Calculated properties

compound & space group & case & method & remark & result & experiment \\
\hline
(100)-oriented ScBiS$_3$ surface & #11 & film thickness 18.3 Å & optB86b-vdW & - & conduction band minimum below the vacuum level 6.04 eV & - \\
Cu2CoSnSe4 & I-42m & Ge substituting for Sn, 1 in 4 & r2SCAN+rVV10 & - & calculated electronic gap between occupied and empty levels 0.135 eV & - \\
Ga$_4$Al$_6$P$_5$Sb$_5$ & #1 & - & r2SCAN50 & - & calculated maximum gap around the Fermi energy 2.748 eV; calculated electronic gap between occupied and empty levels 2.748 eV & - \\
Ga3Al3NAs5 & Pm & - & r2SCAN+SOC & - & density of electronic states g(E) within roughly 0.4 eV on either side of the Fermi level 0.020 states/eV per atom & - \\
Al4S2SeTe & Cm & - & DFT-LDA & - & calculated band-gap energy 0.93 eV & - \\
Y$_3$Ag$_3$Ga$_8$ & #12 & substitutional Ca impurity at the Y site (17-fold site), 1-in-6 replacement & HSE & - & density of electronic states g(E) within roughly 0.4 eV on either side of the Fermi level 0.189 states/eV per atom & - \\
MgIn$_3$Sn$_2$ & - & thin (010)-oriented layer, ≈14-Å-thick layer, indices in the ordered crystal's lattice basis & GGA-PBEsol & - & electron work function 4.18 eV & - \\
ZrSe$_2$ & #166 & isolated sheet, 3-layer stack & r2SCAN+D3(BJ)-ATM & - & ionization potential 5.95 eV & ZrSe2 (P-3m1): ionisation energy = 6.12 eV (single crystal, (001) face, photoemission) \\
Sr$_3$AsSb & #59 & - & GGA-PBEsol & - & formation energy -1.08 eV/atom & - \\
HfTaSe & P4/nmm & Nb substituting for Ta, 1 in 8 & r2SCAN+D3(BJ) & - & substitution energy -0.08 eV & - \\
Zr3NbC2N2 & P-6m2 & (11-20) surface, 7.9 Å film & r²SCAN & - & electron work function 3.65 eV & - \\
(001)-oriented La$_4$YSe$_5$ surface & #87 & film thickness 11.9 Å & HSE12s & - & electron work function 2.36 eV & - \\
scheelite-type ScVO4 & I41/a & La substituting for V, 1 in 8 & TASK & - & total spin moment per cell 2 μB; maximum local spin moment 0.283 μB & - \\
Cs$_2$InCl$_5$ & #107 & - & GGA-PBEsol & - & formation energy -1.65 eV/atom & - \\
Hf$_2$Ru$_6$C & #225 & neutral Hf vacancy, 36-atom simulation cell & TM & - & density of electronic states g(E) within roughly 0.4 eV on either side of the Fermi level 1.060 states/eV per atom & - \\
Ge$_4$SeTe$_3$ & #8 & neutral Se vacancy, 32-atom cell, chemical potentials of the pure elements & HSE & doubtful: it includes the strain energy of another functional's geometry & formation energy E$_f$ 2.28 eV & - \\
(010)-oriented Au$_2$GaTe$_3$ surface & #9 & film thickness 13.1 Å & HSE & - & electron work function 5.28 eV & - \\
(100)-oriented Sc$_3$CAs surface & #63 & film thickness 7.1 Å & r²SCAN & - & electron work function 3.16 eV & - \\
TeAsCl & - & neutral As-on-Te antisite in a sheet, 36-atom cell & WC & doubtful & electron work function 6.60 eV & - \\
Ba2AuN & R3m & - & SevenNet-l3i5 (machine-learned potential) & - & bulk modulus B 37 GPa & - \\
Cu$_2$GeTe$_3$ & #43 & neutral Ge vacancy, 24-atom cell, chemical potentials of the pure elements & HSE & doubtful: it includes the strain energy of another functional's geometry & formation energy E$_f$ 2.14 eV & - \\
MgZn3O4 & Cmmm & neutral O vacancy (next to 1 Mg and 5 Zn), 32-atom cell, from the pure elements & GGA-PBEsol & - & formation energy E$_f$ 4.43 eV & - \\
(10$\bar{1}$0)-oriented Sc$_2$AsS surface & #166 & film thickness 10.8 Å & r²SCAN & - & electron work function 3.84 eV & - \\
HfZrN2 & Pmmn & neutral Hf vacancy, 32-atom cell & r2SCAN+D3(BJ) & - & density of electronic states g(E) within roughly 0.4 eV on either side of the Fermi level 0.260 states/eV per atom & - \\